Within r²SCAN, Zn2CdAl2 in I4/mmm (on the lattice of Zn2InAl2) is found to have a resistivity times mean free path, ρλ (along c) of 9.218 10⁻¹⁶ Ω m².
CdGeBi2 in No. 122 (lattice fixed to that of CdPbBi2) was studied in HSE06, where its density of states within about 0.2 eV of the Fermi level equals 0.077 states/eV per atom.
Within r²SCAN, GaPS2Se2 in C2 is found to have a density of 3.592 g/cm³, a mean distance to the nearest neighbour of 2.152 Å, a lattice constant a of 8.112 Å, a lattice constant b of 9.055 Å, a lattice constant c of 5.641 Å and a β of the conventional cell of 133.9 °.
Within HSE06+D3, SiSSe in No. 46 (2 GPa) is found to have a calculated band gap of 3.0 eV.
As measured, unstrained Co2B (I4/mcm) has an ordered moment of 0.81 μB (single crystal, for Co, magnetometry). Co2B in No. 140 (under biaxial strain of +0.8% in the (001) plane) was studied in LDA, where its density of states within about 0.2 eV of the Fermi level equals 1.123 states/eV per atom, its spin polarisation near the Fermi level equals -49.83 % and its largest spin moment on one atom equals 0.878 μB.
Within MVS, Ti3S2Se4 in No. 156 is found to have a density of states within about 0.2 eV of the Fermi level of 0.190 states/eV per atom.
CdSiAs2 in P-4m2 was studied in vdW-DF2, where its elastic Debye temperature equals 222.7 K.
Within LDA, monoclinic Ga2Se3 (under biaxial strain of +0.8% in the (001) plane) is found to have an energy relative to the unstrained cell of 0.860 meV/atom and a mean in-plane stress, positive in tension of 0.694 GPa.
Within HSE06, CaBiO2I in No. 107 is found to have a formation energy of -1.9 eV/atom.
Within r²SCAN, Sr6ZrO8 in Fm-3m (+3% uniaxial strain along [111]) is found to have a static dielectric constant of 15.
Within PET-OMat-S (machine-learned potential), La2ZrNbGe2 in No. 71 (remark: without LO-TO splitting) is found to have a highest zone-center phonon of 204 cm-1.
Within SG4, YNiC2 in No. 38 is found to have a volume of 12 Å³/atom.